ordered SrSe0.25Te0.75 in Cmmm by PBEsol+D3 → reciprocal of the direction-averaged inverse hole effective mass 0.389 m0
C34H20F4O2 in P-1, at 6 gigapascals by HSE06+D3(BJ) → theoretical energy band gap 1.47 eV
La3Mg4Sc in P4/mmm by SevenNet-l3i5 (machine-learned potential) → G_VRH 9.95 GPa, VRH Young's modulus 27.48 GPa, C11 40.73 GPa, C12 37.65 GPa, C13 35.69 GPa, C33 45.24 GPa
Au4Ni in I4/mmm by MACE-MPA-0 (machine-learned potential) → G_VRH 26.20 GPa, VRH Young's modulus 73.98 GPa, C11 178.5 GPa, C12 115.3 GPa, C13 131.0 GPa, C33 147.5 GPa
FrKMnF5 in Pmmm by HSE06 → theoretical energy band gap 4.17 eV
Zn3PbCd6S2Te8 in P1 by HSE06 → theoretical density 5.608 g/cm3, mean nearest-neighbour (NN) spacing 2.639 Å, cell length a 7.708 Å, b-axis lattice constant 7.725 Å, lattice constant c 11.99 Å, average distance from the Pb site to its first coordination shell 2.919 Å
AlAs by GGA-PBEsol → static dielectric constant 11.5 [lab value: static permittivity 10.06 (300 K)]
MgPdAu6 in I4/mmm, under biaxial strain of -2.4% in the (001) plane by r²SCAN (remark: doubtful: two programs disagree under PBEsol) → cell length a 3.946 Å, mean nearest-neighbour (NN) spacing 2.792 Å, shortest Pd–neighbor distance in the first coordination shell 2.790 Å, largest Pd–ligand distance in the first coordination shell 2.858 Å
FeN in I4/mmm by PET-OMat-S (machine-learned potential) → G_VRH 116.9 GPa, VRH Young's modulus 297.1 GPa, Poisson's ratio from the Hill-averaged bulk and shear moduli 0.271, polycrystalline longitudinal elastic wave velocity v_l 7.258 km/s, speed of sound (shear waves, polycrystal) 4.067 km/s, Debye temperature derived from elastic moduli 668.1 K
MgGa2Se3Te in P1, P1 chemical order, 42% hetero-pairs by PET-OMat-S (machine-learned potential) → mean atomic volume 28.2 Å³ per atom
PbSnS2 in P4/mmm by r²SCAN → theoretical density 6.312 g/cm3, mean nearest-neighbour (NN) spacing 2.949 Å, cell length a 4.171 Å, lattice constant c 5.899 Å, average nearest-neighbor distance at the 6-coordinate Sn site 2.949 Å [lab value: PbSnS2 (teallite, Pnma): density 6.4 g/cm³]
HfCu4Zn in F-43m by RPA@r2SCAN (remark: doubtful: it includes the strain energy of another functional's geometry) → ΔE_f -0.15 eV/atom
C15 LuNi2, in the PuNi2 lattice by GGA-PBEsol → net magnetic moment μ 0.00 Bohr magnetons per atom
In3N2As in I-4m2 by MACE-MPA-0 (machine-learned potential) → mean atomic volume 19.8 Å³ per atom
Ba3GeSe4 in P4/mmm by MACE-MPA-0 (machine-learned potential) → mean atomic volume 34.2 Å³ per atom
Ga2TeSe4 in I4/m, +1% uniaxial deformation along [001] by GGA-PBEsol → mean atomic volume 25.3 Å³ per atom
InGeSb in Cm by TM (remark: doubtful: it includes the strain energy of another functional's geometry) → ΔE_f 0.07 eV/atom
ordered Ga0.75Al0.25Se0.5S0.5 in P3m1, -1.2% uniaxial deformation along [1-100] by r²SCAN → theoretical energy band gap 1.73 eV
Bi2O2Se in I4/mmm, -2.4% uniaxial deformation along [100] by HLE17 → electron band mass 0.21 m0 [lab value: unstrained Bi2O2Se (I4/mmm): electron mass 0.13 m_e (in the basal plane, Shubnikov-de Haas oscillations)]
InSb3S3Te3 in Pm by GW (G₀W₀@r2SCAN) → theoretical energy band gap 0.40 eV
CdMg3S4 in Pmm2 by HSE06 → mean atomic volume 23.3 Å³ per atom
Co2NiCu2 in C2/m by GGA-PBEsol → shortest Co–neighbor distance in the first coordination shell 2.358 Å, largest Co–ligand distance in the first coordination shell 2.537 Å
GeCu2O4 in C2/c by HSE06 → theoretical min. direct gap 3.856 eV, maximum local spin moment 0.738 μ_B [lab value: GeCu2O4 (I41/amd): ordered moment 0.89 μB (for Cu, roughly, at 2 K, by neutron diffraction, on a powder)]
alpha-N in Pa-3 by LDA → theoretical energy band gap 7.10 eV [lab value: N2 (Pa-3): optical gap 8.5 eV (film, 6 K, VUV absorption)]
Hg3Zn3Se4Te2 in Cm, under biaxial strain of -1.6% in the (100) plane by HSE06 → theoretical energy band gap 0.78 eV
Sn2TiO4 in P42/mbc by MACE-MPA-0 (machine-learned potential) (remark: doubtful: the cell is unstable against strain in DFT) → bulk modulus B_0 59 GPa
Sc2Bi2Sb2Te9 in Cm, at 2 GPa by rev-vdW-DF2 → reciprocal of the direction-averaged inverse hole effective mass 0.181 m0
CeCuHf2N4 in Cmcm, under biaxial strain of +2.4% in the (001) plane, other dimensions fixed by HSE06 → N(E) within ~0.4 eV of E_F 0.094 states/eV per atom, spin polarisation of the electronic states near the Fermi level 62.14 %, maximum local spin moment 0.862 μ_B
Pd3Pt3Ge8 in Pm, Pm chemical order, 75% hetero-pairs by PET-OMat-S (machine-learned potential) → mean atomic volume 18.2 Å³ per atom
V2Zr2Se7Te in Pm, on the lattice of Hf2Zr2Se7Te by vdW-DF → net magnetic moment μ 0.19 Bohr magnetons per atom
Ba2RuFeO6 in Fm-3m by GGA-PBEsol → ΔE_f -1.98 eV/atom
LuCu5 in P6/mmm by r²SCAN → theoretical density 9.602 g/cm3, mean nearest-neighbour (NN) spacing 2.532 Å, cell length a 4.943 Å, lattice constant c 4.026 Å, average distance from the Cu site to its first coordination shell 2.469 Å